Calculated properties

Mo2NbO3 (P4/mmm, #123) / PBEsol / mean atomic volume: 11.6 Å^3/atom
HfCa2GeO6 (P21/c, #14) / HSE06 / computed minimum vertical gap between the valence and conduction bands: 6.40 eV / computed Eg (with SOC): 6.27 eV
Ir2RhRe (Cmcm, #63) / r2SCAN / mean atomic volume: 14.1 Å^3/atom
Cu2Fe13Si4 (Cmcm, #63) / r2SCAN / enthalpy of formation: -0.15 eV atom⁻¹
VAgCs2S4 (Fddd, #70) / r²SCAN+rVV10 / mean atomic volume: 29.8 Å^3/atom; vs experimental value: volume = 30.87 Å³/atom (diffraction)
Sn4Ag4MnLi3 (P-43m, #215) / r2SCAN / enthalpy of formation: -0.08 eV atom⁻¹
(1 0 -1) TaTi5C6 surface (C2/m, #12) / r2SCAN / WF: 4.18 eV
Sn8CuSrBa6O24 (Cm, #8) / r²SCANh / mean atomic volume: 13.8 Å^3/atom
TaWFeCoGeSi (Pmm2) / r2SCAN / ρ_calc: 11.04 g/cm^3 / cohesive energy: 5.93 eV atom⁻¹
SnAc2O (P3121, #152) / r2SCAN / bulk modulus B: 53 GPa
Ca5Zn7Mo6O30 (P1) / r2SCAN / bulk modulus B: 66 GPa
(0 0 1) Rh2LuB2 surface (I4/mmm, #139) / r2SCAN (remark: on (001), nearest to B and Lu) / r²SCAN co-adsorption energy of adjacent CH4 fragments: -0.62 eV
Hf2Te (C2/m) / r2SCAN / ρ_calc: 9.68 g/cm^3 / energy above the convex hull of competing phases: 26 meV/atom / cohesive energy: 5.55 eV atom⁻¹ / density of states at the Fermi level: 0.46 per eV per atom
B2S3 (Cm) / vdW-DF3-opt2 / total magnetic moment per atom: 0.00 μ_B/atom
MoV2O7 (P-1, #2) / r²SCAN+U (remark: the magnetic order is undecided) / total magnetic moment per atom: 0.20 μ_B/atom
SnZn2SiAs4 (I-4, #82) / HSE06 / computed Eg: 1.37 eV
BaMoS4 (I41/a), (001) surface / band alignment in G0W0 (on r²SCAN's bands) / E_vac − E_VBM (G0W0, lowest-energy surface): 6.60 eV / depth of the G0W0 quasiparticle conduction band edge below the vacuum level: 4.52 eV
Bi3HfGeTa11O36 (P1, #1) / r²SCANh / total magnetic moment per atom: 0.00 μ_B/atom
TiGe2O6 (C2) / r2SCAN / mean atomic volume: 15.0 Å^3/atom
Ca2SiSe4 (Fd-3m, #227) / r2SCAN / ρ_calc: 3.87 g/cm^3 / energy above the convex hull of competing phases: 186 meV/atom / cohesive energy: 4.08 eV atom⁻¹
CaHg3Cd3O6(OH)Cl (P-3m1), (0001) surface / r²SCAN+rVV10 / ionization potential (semilocal DFT): 8.01 eV / semilocal EA: 6.54 eV
SnRaO3 (P63/mmc, #194) / r2SCAN / bulk modulus B: 136 GPa
KMnO2 (Cmcm) / PBEsol / mean atomic volume: 17.5 Å^3/atom
Zr (zirconium) (I4/mcm, #140) / r2SCAN / mean atomic volume: 24.1 Å^3/atom; vs experimental value: Zr (Im-3m): volume = 23.72 Å³/atom (diffraction)
Co20Mn18ThLu (I4/m, #87) / r2SCAN / ρ_calc: 8.75 g/cm^3 / energy above the convex hull of competing phases: 92 meV/atom / cohesive energy: 4.17 eV atom⁻¹ / density of states at the Fermi level: 0.63 per eV per atom
OsSc2Ra (P4/nmm, #129) / r2SCAN / enthalpy of formation: -0.28 eV atom⁻¹
HfTh6CeO16 (F-43m, #216) / r2SCAN / r2SCAN-calculated ε_inf: 4.80
GeSiH2Cl2 (Pmmn, #59) / r2SCAN / mean atomic volume: 24.1 Å^3/atom
(11-26) paraelectric LN surface (R-3c, #167) / G0W0@r²SCAN, with the vacuum from r²SCAN (remark: a learned potential puts a cut that couldn't be used 0.10 J/m² lower; the crystal distorts in a learned potential) / depth of the G0W0 quasiparticle conduction band edge below the vacuum level: 4.23 eV / E_vac − E_VBM (G0W0, lowest-energy surface): 8.27 eV; vs experimental value: LiNbO3 (R3c): electron affinity = 1.5 eV
NbIn7Sb8 (F-43m) / r²SCAN+rVV10 / largest local moment: 1.29 μB / μ_0M_s: 0.00 T / energy advantage of parallel spin alignment over the best alternative arrangement: -19 meV per magnetic atom
CoPt (P4/nmm), (101) surface / r2SCAN (remark: perhaps lowered by a distortion) / surface formation energy: 1.97 J/m^2
AlGa3N4 (Cmc21, #36) / a calculation of effective masses (r²SCAN on HSE06's structure, without spin-orbit coupling) / smallest principal value of the conduction-band effective mass tensor: 0.23 m_e / heaviest principal electron mass: 0.24 m_e / conduction-band density of states effective mass: 0.23 m_e / CB to CB+1 separation ΔE at the CBM k-point: 2.35 eV / minimum interband spacing to the next-higher band over near-edge electron states: 2.24 eV / energy separation between the CBM and the opposite-spin conduction band edge: 0.00 eV